First-principles data

* Zr3O [R32]: r2SCAN lattice constant a (hexagonal axes) 5.654 Å, lattice constant c (hexagonal axes) 31.161 Å
* HfO2 (Pca2₁) doped with Ce at 6.25% of the cation sublattice, (111) growth plane, -1% biaxial strain, disorder represented by a single quasi-random Hf30Ce2O64 supercell: r2SCAN (remark: not checked against measurements) lattice constant a 5.240 Å, lattice constant b 5.044 Å, lattice constant c 5.078 Å
* rutile TiO2/SiO2 (001) superlattice, orthorhombic Amm2, 3:3 cation planes per period, zero-stress geometry, ideal rutile frame with a ≤ b: PBEsol (remark: not checked against measurements) lattice constant a 4.377 Å, lattice constant b 4.377 Å, lattice constant c 2.847 Å, volume per formula unit 27.27 Å³, largest deviation of a cell angle from 90° 0.5 degrees
* yttrium-doped zinc blende AlN, 16.7 at.% on the cation sublattice, fully relaxed, single Al40Y8N48 SQS: r²SCAN+rVV10 (remark: not checked against measurements) lattice constant a 4.509 Å
* PtCu3 [Pm-3m]: r2SCAN lattice constant a 3.684 Å; vs measured: a = 3.682 Å (ordered Cu3Au type)
* HfO2 (polar orthorhombic Pca2₁) doped with Al on 18.8% of the cation sublattice and charge-balanced by vacancies on 4.69% of O sites, fully relaxed, single Hf26Al6O61 SQS: PBEsol (remark: not checked against measurements; the polar phase is strongly distorted) lattice constant a 5.196 Å, lattice constant b 4.957 Å, lattice constant c 5.016 Å
* wurtzite ZnO doped with Mg (50% of all cation sites), with the dopants filling adjacent c-planes in sequence, relaxed lattice, Zn24Mg24O48 simulation cell: r²SCAN+rVV10 (remark: not checked against measurements) lattice constant a 3.252 Å, lattice constant c 5.119 Å
* rutile TiO2 supercell (16 formula units) containing 1 oxygen vacancy and 2 Al substituting for Ti, (110) film with 50% of its lattice mismatch to RuO2 taken up as strain, most stable arrangement identified, monoclinic Cm, axes as in ideal rutile, taking a ≤ b: r²SCAN+rVV10 (remark: not checked against measurements; the rutile cell can't hold a distortion that may lower it; for one orientation of the dopants) lattice constant a 4.521 Å, lattice constant b 4.521 Å, lattice constant c 3.023 Å, volume per formula unit 30.90 Å³, largest deviation of a cell angle from 90° 1.2 degrees
* perovskite-phase SrTiO3 with Zr occupying 6 of the Ti sites in 8 formula units, one special quasirandom structure, stress-free, space group P21, pseudo-cubic axes ordered a ≤ b ≤ c: LDA (remark: not checked against measurements) lattice constant a 4.003 Å, lattice constant b 4.009 Å, lattice constant c 4.015 Å, volume per formula unit 64.43 Å³, mean bond angle at the anions that join octahedra 157.3 degrees, largest deviation of a cell angle from 90° 0.2 degrees
* Ca2SnGe2 [P4/mbm]: r2SCAN lattice constant a 7.418 Å, lattice constant c 4.448 Å; vs measured: a = 7.486, c = 4.456 Å (diffraction structure refinement)
* scandium-doped zinc blende GaN, 58.3 at.% on the cation sublattice, fully relaxed, single Sc28Ga20N48 SQS: LDA lattice constant a 4.659 Å
* ReCoB [Pnma], b is the shortest and c the longest lattice vector: r2SCAN lattice constant a 5.599 Å, lattice constant b 3.241 Å, lattice constant c 6.466 Å; vs measured: a = 5.648, b = 3.221, c = 6.554 Å (diffraction, on the paper's own axes)
* ZrO2 (polar orthorhombic Pca2₁) doped with Ga on 6.25% of the cation sublattice and charge-balanced by vacancies on 1.56% of O sites, fully relaxed, single Zr30Ga2O63 SQS: HSE06 (remark: not checked against measurements) lattice constant a 5.266 Å, lattice constant b 5.047 Å, lattice constant c 5.077 Å
* wurtzite BeO doped with 41.7% Zn on the cation sites, fully relaxed, single Be28Zn20O48 SQS: HSE06 (remark: not checked against measurements) lattice constant a 2.925 Å, lattice constant c 4.718 Å
* polar orthorhombic HfO2 whose cation sites are 6.25% Gd and 3.12% Ti, with 1.56% of the O sites vacant to compensate, fully relaxed, single Hf29Gd2TiO63 SQS: r²SCAN+rVV10 (remark: not checked against measurements) lattice constant a 5.236 Å, lattice constant b 5.046 Å, lattice constant c 5.074 Å
* wurtzite AlN doped with 8.33% B on the cation sites, (0001) growth plane, 0% biaxial strain, disorder represented by a single quasi-random Al44B4N48 supercell: r²SCAN+rVV10 (remark: not checked against measurements) lattice constant a 3.061 Å, lattice constant c 4.906 Å
* cubic zinc-blende GaN with 12.5% of the cations substituted by Ca and 12.5% by Hf, fully relaxed, single Ga36Ca6Hf6N48 SQS: PBEsol (remark: not checked against measurements) lattice constant a 4.640 Å
* wurtzite AlN doped with 4.17% B on the cation sites, fully relaxed, single Al46B2N48 SQS: PBEsol (remark: not checked against measurements) lattice constant a 3.091 Å, lattice constant c 4.949 Å
* perovskite polymorph of LaLuO3, (001)-oriented film under 0% biaxial strain, Pnma phase, pseudocubic axes with a ≤ b: r²SCAN+rVV10 (remark: not checked against measurements) lattice constant a 4.150 Å, lattice constant b 4.150 Å, lattice constant c 4.151 Å, volume per formula unit 71.47 Å³, mean bond angle at the anions that join octahedra 143.0 degrees, largest deviation of a cell angle from 90° 1.7 degrees
* HfCo2Si2 [I4/mmm]: PBEsol lattice constant a 3.6905 Å, lattice constant c 9.5274 Å
* Hf3Cu4Ge2 [P-62m]: r2SCAN lattice constant a 6.338 Å, lattice constant c 3.980 Å
* Lu/Ta co-substituted Pca2₁ ZrO2 (Lu on 3.12% of cation sites, Ta on 3.12% of cation sites), fully relaxed, single Zr30LuTaO64 SQS: r2SCAN (remark: not checked against measurements) lattice constant a 5.286 Å, lattice constant b 5.072 Å, lattice constant c 5.098 Å
* wurtzite Ga0.75Sc0.25N doped with 8.33% Gd on the cation sites, fully relaxed, single Ga32Sc12Gd4N48 SQS: PBEsol (remark: not checked against measurements) lattice constant a 3.329 Å, lattice constant c 5.213 Å
* layered hexagonal Al0.83Sc0.17N doped with 16.7 cat% Gd, held flat, fully relaxed, single Al32Sc8Gd8N48 SQS: r²SCAN+rVV10 (remark: not checked against measurements) lattice constant a 3.478 Å, lattice constant c 4.464 Å
* 8-formula-unit anatase TiO2 supercell with 1 Ge substituted for Ti, unstressed P-42m structure, a ≤ b in the ideal anatase setting: LDA (remark: not checked against measurements) lattice constant a 3.725 Å, lattice constant b 3.725 Å, lattice constant c 9.497 Å, volume per formula unit 32.94 Å³
* hexagonal WC [P-6m2]: PBEsol lattice constant a 2.8992 Å, lattice constant c 2.8272 Å; vs measured: a = 2.9, c = 2.8 Å (hexagonal)
* Hf2Pd2In [P4/mbm]: r2SCAN (remark: the lattice has imaginary phonons at 295 K in one or more functionals) lattice constant a 7.4971 Å, lattice constant c 3.369 Å
* Hf0.5Zr0.5O2 (polar orthorhombic Pca2₁) doped with Zn on 3.12% of the cation sublattice and charge-balanced by vacancies on 1.56% of O sites, (111) growth plane, -2% biaxial strain, disorder represented by a single quasi-random Zr16Hf15ZnO63 supercell: PBEsol (remark: not checked against measurements) lattice constant a 5.194 Å, lattice constant b 5.005 Å, lattice constant c 5.037 Å
* anatase TiO2 co-doped with 1 Mg and 2 Ta on Ti sites per 16 formula units, lowest-energy configuration found, relaxed to zero stress, space group P-4m2, parent anatase axes with a ≤ b: PBEsol (remark: not checked against measurements) lattice constant a 3.789 Å, lattice constant b 3.789 Å, lattice constant c 9.664 Å, volume per formula unit 34.68 Å³
* wurtzite AlN co-doped with Mg (8.33% of cation sites) and Hf (8.33% of cation sites), (0001) growth plane, -3% biaxial strain, disorder represented by a single quasi-random Al40Mg4Hf4N48 supercell: LDA (remark: not checked against measurements) lattice constant a 3.060 Å, lattice constant c 5.076 Å
* wurtzite AlN with Ca on 25% of the cation sites and Zr on 25% of the cation sites, stress-free, one quasi-random Al24Ca12Zr12N48 cell: r²SCAN+rVV10 (remark: not checked against measurements) lattice constant a 3.430 Å, lattice constant c 5.135 Å
* wurtzite AlN doped with 25% Y on the cation sites, fully relaxed, single Al36Y12N48 SQS: LDA (remark: not checked against measurements) lattice constant a 3.263 Å, lattice constant c 5.068 Å